At the DFT (LDA) level, tetragonal Ge1 Mg1 N2 in I-42d, tetragonal shows an elastic Debye temperature of 629.5 K.
At the DFT-PBE level, cubic Ni3 Si1 in Pm-3m, cubic (+1.6% strain along [111], no Poisson relaxation) (remark: doubtful) shows a density of states within about 0.2 eV of the Fermi level of 0.486 states/eV per atom.
At the DFT-PBEsol level, tetragonal Al1 In1 N2 in I-42d, tetragonal shows a density of 5.547 g/cm³, a mean distance to the nearest neighbour of 1.965 Å, a lattice constant a of 4.700 Å, a lattice constant c of 9.206 Å and a mean distance from the In site to its 4 nearest neighbours of 2.159 Å.
According to DFT-PBEsol, HgMgS2 in R3m has a density of 5.008 g/cm³, a mean distance to the nearest neighbour of 2.474 Å, a lattice constant a of 4.097 Å, a lattice constant c of 19.78 Å and a mean distance from the Mg site to its 4 nearest neighbours of 2.460 Å.
At the DFT-PBE level, cubic Li1 Pt7 in Fm-3m, cubic shows a volume of 15.1 Å³/atom. Measurements on it find a volume of 14.41 Å³/atom (diffraction).
At the DFT-PBEsol level, tetragonal Al3 Ga1 Sb4 in P-4m2, tetragonal shows an elastic constant C13 of 39.80 GPa, an elastic constant C33 of 80.36 GPa, an elastic constant C44 of 37.25 GPa, a Poisson's ratio (Hill average) of 0.268, a Vickers hardness (empirical estimate) of 4.443 GPa and a longitudinal speed of sound in a polycrystal of 4.519 km/s.
According to GFN1-xTB (tight binding), zinc-blende GaP in F-43m has a volume of 22.5 Å³/atom. In the lab, it shows a volume of 20.24 Å³/atom (diffraction).
At the PET-MAD-S 1.6 (machine-learned potential) level, MoSiAs in P4/nmm shows a volume of 15.1 Å³/atom.
According to DFT-PBEsol, CoB in Pm-3m has a density of states within about 0.2 eV of the Fermi level of 0.411 states/eV per atom, a mean Fermi velocity of 2.995 10⁵ m/s, a shear modulus (Hill average) of 141.7 GPa, a Young's modulus (Hill average) of 374.6 GPa, an elastic constant C11 of 580.1 GPa and an elastic constant C12 of 235.5 GPa.
At the DFT-r2SCAN level, NiCuAl in Imm2 (remark: doubtful: it includes the strain energy of another functional's geometry) shows an energy of formation of -0.36 eV/atom.
According to DFT-PBEsol, tetragonal Al1 Ba1 Ge1 in I41md, tetragonal has a bulk modulus of 46 GPa.
According to PET-OMAD-S (machine-learned potential), wurtzite MgSe in P63mc, hexagonal has an elastic constant C44 of 10.34 GPa, a Poisson's ratio (Hill average) of 0.393, a longitudinal speed of sound in a polycrystal of 4.409 km/s, a transverse speed of sound in a polycrystal of 1.852 km/s and an elastic Debye temperature of 210.1 K.